Calculated properties

compound & symmetry & system & method & remark & result & experiment \\
\hline
ScGe₂SbTe₅ & #156 & -0.8% uniaxial strain along [1-100] & DFT (LDA) & - & V/N 27.9 A^3/atom & - \\
Pb₂ZrTiO₆ & #107 & - & DFT-r2SCAN & doubtful: it relaxed to a cell whose proportions differ from the given one's by over 8% & calculated smallest direct gap 3.017 eV & - \\
Ge₂Sb₂S₅ & #8 & - & HSEsol & - & calculated E_gap 0.64 eV & - \\
alpha-quartz SiO2 & P3221 & +1% biaxial strain in the (0001) plane & DFT-HSE06 & - & calculated smallest direct gap 7.753 eV & unstrained SiO2 (P42/mnm): optical gap 8.75 eV (single crystal, 290 K, optical absorption threshold) \\
HgPBr & Cm & - & PBE+D3 & - & density of states N(E) averaged over approximately E_F ± 0.2 eV 0.119 states/eV per atom & - \\
HfGe₃Si₂N₈ & #6 & - & DFT-PBE & - & V/N 12.7 A^3/atom & - \\
CaHgF4 & Cmmm & - & SevenNet-l3i5 (machine-learned potential) & - & lowest optical-branch frequency at the BZ center (negative for an imaginary mode) 25.43 cm-1 & - \\
ZrTe₂ & #164 & - & DFT (LDA) & - & density of states N(E) averaged over approximately E_F ± 0.2 eV 0.336 states/eV per atom; mean carrier speed at the Fermi energy 5.548 10⁵ m/s & - \\
CdCl₂ & - & two-dimensional structure & PBE0@PBE & - & calculated E_gap 6.16 eV & - \\
AlB₂P₃ & #42 & - & DFT (LDA) & - & V/N 18.2 A^3/atom & - \\
Ga₃AlIn₂N₆ & #157 & +3% uniaxial strain along [1-100], other dimensions held & DFT-r2SCAN & - & calculated smallest direct gap 1.468 eV & - \\
FePtSb & #189 & at 2 GPa & DFT-PBE & - & total magnetic moment per atom 0.86 μB/atom & - \\
InAuSb2 & P-4m2 & - & DFT-PBE & - & Debye temperature from elastic constants 102.7 K & - \\
Al₃InP₄ & #38 & +0.75% uniaxial strain along [100] & GFN1-xTB (tight binding) & - & E_strained − E_unstrained 0.351 meV/atom; uniaxial stress σ (positive in tension) 0.633 GPa & - \\
SbVSe₄ & #187 & - & DFT (LDA) & - & density of states N(E) averaged over approximately E_F ± 0.2 eV 0.476 states/eV per atom; degree of spin polarisation around E_F -27.19 %; maximum spin magnetic moment on a single atom 1.094 μB & - \\
Bi₂SeTe₂ & - & two-dimensional structure, +2% uniaxial strain in its plane, at right angles to a shortest lattice vector, other dimensions held & DFT-PBE & doubtful & E_vac − E_VBM 5.96 eV & - \\
Sn2LaTaO6 & C2/m & - & HSE06@PBE & - & calculated E_gap 2.42 eV & - \\
fluorite ThO₂ & - & -2% biaxial strain in the (001) plane & r²SCANh+SOC & - & calculated E_gap 5.78 eV & unstrained ThO2 (Fm-3m): band gap 5.75 eV \\
MgZnO2 & P3m1 & - & PBE0@PBE & - & calculated smallest direct gap 4.341 eV & MgZnO2 (alloy, P63mc): band gap 4.5 eV (film) \\
2H-SiGe & - & +2% uniaxial strain along [1-100], other dimensions held & Tersoff (force field) & without LO-TO splitting & maximum zone-center phonon frequency (no LO-TO splitting) 439 cm-1 & Si0.5Ge0.5 (diamond-type random alloy, Fd-3m): highest zone-centre phonon 490 cm⁻¹ (film, 300 K, Raman scattering) \\
Zr2CN & R-3m & +1.5% biaxial strain in the (0001) plane & DFT-PBEsol & - & lattice constant a 3.312 angstrom; unit-cell edge length c 15.85 angstrom; crystal density 6.896 g/cm3; mean distance to the closest neighbouring atom 2.322 angstrom; minimum first-shell distance around C 2.320 angstrom; maximum distance from C to its first-shell neighbors 2.320 angstrom & - \\
CaHgAsI & #25 & - & MS2 & doubtful: it includes the strain energy of another functional's geometry & formation energy from the elements -0.72 eV per atom & - \\
fluorite TiO₂ & #225 & - & rSCAN & - & calculated E_gap 1.52 eV & TiO2 (phase not stated): band gap 3.0 eV (bulk) \\
ScHO₂ & #194 & - & DFT (LDA) & doubtful: it includes the strain energy of another functional's geometry & formation energy from the elements -2.94 eV per atom & ScHO2 (orthorhombic): formation enthalpy -1093.3 kJ/mol (298 K) \\
Ta₂Cr₃CN₄ & #38 & on the lattice of Ta2Nb3CN4 & revPBE & - & density of states N(E) averaged over approximately E_F ± 0.2 eV 0.496 states/eV per atom; degree of spin polarisation around E_F 44.26 %; maximum spin magnetic moment on a single atom 1.632 μB & - \\
Pb3Zr2TiO9 & Amm2 & at 6 GPa & DFT-PBE & doubtful & electron band mass 1.71 m_0 & - \\
Ag₂IBr & #123 & - & SevenNet-0 (machine-learned potential) & - & V/N 25.5 A^3/atom & - \\
La4LuSc3O12 & P-1 & - & PBE0 & - & calculated E_gap 6.62 eV & - \\
MnFeNi₆ & #123 & at 2.5 GPa & DFT-PBEsol & - & V/N 10.6 A^3/atom & - \\
double perovskite La₂CrFeO₆ & #148 & -2% uniaxial strain along [0001] & DFT-PBE & not the ground state & lattice constant a 5.639 angstrom; unit-cell edge length c 13.13 angstrom; crystal density 6.636 g/cm3; mean distance to the closest neighbouring atom 2.072 angstrom; minimum first-shell distance around Fe 2.025 angstrom; maximum distance from Fe to its first-shell neighbors 2.025 angstrom & - \\
Sc₃In₂N₅ & #139 & - & DFT-PBE & - & formation energy from the elements -1.01 eV per atom & - \\
body-centered tetragonal ZnO & - & +3% biaxial strain in the (001) plane, other dimensions held & vdW-DF-cx & - & electron band mass 0.16 m_0 & unstrained ZnO (hexagonal, P63mc): electron mass 0.27 m_e (300 K) \\